Simulation summary

## YAgSi in P-62m, (10-11) surface
DFT (r2SCAN) results
surface energy: 1.43 J/m²

## cesium hexabromotungstate(IV) in Fm-3m
hybrid DFT (HSE06) results
calculated least direct gap: 1.35 eV

## K$_{3}$WP$_{3}$ in P2$_{1}$3
hybrid DFT (HSE06) results
calculated least direct gap: 0.73 eV

## Heusler Rh2CuSn in Fm-3m
DFT (PBEsol) results
net magnetic moment: 0.00 μB per atom

## titanium diphosphide (TiP$_{2}$) in Cmc2$_{1}$
DFT (r2SCAN) results
density: 3.82 g/cm³
energy above competing phases: 111 meV/atom
cohesive energy: 4.59 eV/atom
states at Fermi level: 0.42 per eV per atom
experiment: TiP2 (phase not stated): density = 4.272 g/cm³ (X-ray)

## TlSnI3 in Pnma, In on Sn's site
r2SCAN+rVV10, against HSE06's band edges results
defect's donor level, below the conduction-band bottom: 1.37 eV
defect's acceptor level, above the valence-band top: 0.99 eV
defect's deepest level, from the nearer band edge: 0.99 eV

## GaP, doped with 10^18.4 cm⁻³ Mg, grown at 950 °C with anion share 0.5 and 10^−1 bar of hydrogen, annealed at 550 °C
VASP (PBEsol with hybrid band edges) results
log10 of the holes per cm³: 18.24
acceptor level: 0.0392 eV
supersaturation: 0.0953 eV

## La$_{3}$Ir$_{2}$Cu$_{2}$Zn$_{4}$ in Immm
DFT (r2SCAN) results
net magnetic moment: 0.00 μB per atom

## DyRu2SiC in Cmcm
DFT (r2SCAN) results
volume: 14.9 Å³ per atom

## akimotoite (magnesium metasilicate) in R$\bar{3}$
DFT (r2SCAN) results
density: 3.81 g/cm³
energy above competing phases: 109 meV/atom
cohesive energy: 5.94 eV/atom
experiment: density = 3.82 g/cm³ (ilmenite, single crystal)

## CdTe with 25% ZnTe, doped with 10^20.6 cm⁻³ Li, grown at 1000 °C with anion share 1
HSE (33% exact exchange) with PBEsol spin-orbit shift results
acceptor level: 0.0485 eV

## MoIrPd$_{2}$ in P2/m
DFT (r2SCAN) results
formation energy: -0.16 eV per atom

## lead(IV) oxide (PbO$_{2}$) in P$\bar{3}$m1
optB86b-vdW results
formation energy: -0.81 eV per atom
experiment: PbO2 (tetragonal, P42/mnm): formation enthalpy = -277.4 kJ/mol (298 K)

## Rh$_{3}$Te$_{2}$ in Cmcm
DFT (r2SCAN) results
density: 10.39 g/cm³
cohesive energy: 4.45 eV/atom
states at Fermi level: 0.62 per eV per atom

## YNbN2Br2 in P2/c
hybrid DFT (HSE06) results
calculated least direct gap: 2.86 eV

## half-Heusler ScRhTe
r2SCAN+D4 results
net magnetic moment: 0.00 μB per atom

## Eu3O4Cl in I-4m2
DFT (r2SCAN) results
remark: the magnetic order is undecided
largest atomic moment: 5.99 μB
magnetisation: 1.41 T

## Hg$_{2}$CdZnS$_{4}$ in P$\bar{4}$m2
r2SCAN+rVV10 results
density: 6.18 g/cm³
energy above competing phases: 37 meV/atom
cohesive energy: 2.62 eV/atom

## (001)-oriented NbS$_{2}$Cl$_{2}$ surface in C2/m
r2SCAN+rVV10 results
semilocal electron affinity: 4.09 eV
semilocal ionisation energy: 5.72 eV

## TiTaMoB$_{6}$ in P$\bar{6}$m2
DFT (r2SCAN) results
calculated band gap: 0.00 eV

## LaNiAl in C2/m
DFT (r2SCAN) results
volume: 20.9 Å³ per atom

## (111) surface of platinum
RPBE with the computational hydrogen electrode results
overpotential of oxygen reduction: 0.524 V

## 4H-SiC:Al,Ge ([Al] = 10^19.6 cm⁻³, [Ge] = 10^19 cm⁻³, growth temperature 2000 °C, anion share 1)
HSE06 defect energies in mass action results
log10 of the holes per cm³: 18.42
supersaturation: -0.396 eV

## 400 °C-annealed GaSb with an AlSb content of 14% and zinc doping of 10^19.8 cm⁻³ (growth conditions: 700 °C, anion share 0.9, 10^−1 bar hydrogen)
Our DFT code (r2SCAN) results
log10 of the holes per cm³: 19.80
log10 of the solubility per cm³: 20.80
supersaturation: -0.639 eV

## yttrium orthoaluminate (YAlO$_{3}$) in R$\bar{3}$c
DFT (r2SCAN) results
mean surface energy of the equilibrium shape: 1.51 J/m²
share of the equilibrium shape on its main form of face: 49 %
flatness of the equilibrium shape: 1.03
elongation of the equilibrium shape: 1
formation energy of a 5 nm particle: -3.487 eV per atom

## Nb$_{5}$B$_{8}$O$_{2}$ in P$\bar{3}$m1
DFT (r2SCAN) results
net magnetic moment: 0.00 μB per atom

## perovskite strontium germanate
hybrid DFT (HSE06) results
calculated least direct gap: 2.73 eV
experiment: smallest direct gap = 3.5 eV (cubic perovskite)

## Ca–P defect in a layer of Al$_{1}$Ga$_{18}$In$_{17}$N$_{36}$ of thickness 8 nm
VASP (HSE06 on PBE+U geometries) results
level above the valence edge: 0.8284 eV
barrier to electron capture: 0.132 eV
log10 of the SRH lifetime: -8.30 s
internal quantum efficiency at 1000 A/cm²: 30.8 %

## Sn in Al20Ga26B2N48 at +2% strain
Our DFT code (r2SCAN, Freysoldt) results
(+/−) depth: -0.554 eV
correlation energy U: 1.20 eV

## Si, doped with 10^20 cm⁻³ Ga, grown at 600 °C
VASP (PBEsol with hybrid band edges) results
log10 of the holes per cm³: 19.99
acceptor level: 0.0431 eV
supersaturation: 0.525 eV

## Ca3Si4 in Immm, (121) surface
DFT (r2SCAN) results
surface energy: 0.62 J/m²

## Zn$_{4}$SiTe$_{6}$ in P2$_{1}$
hybrid DFT (HSE06) results
calculated least direct gap: 1.89 eV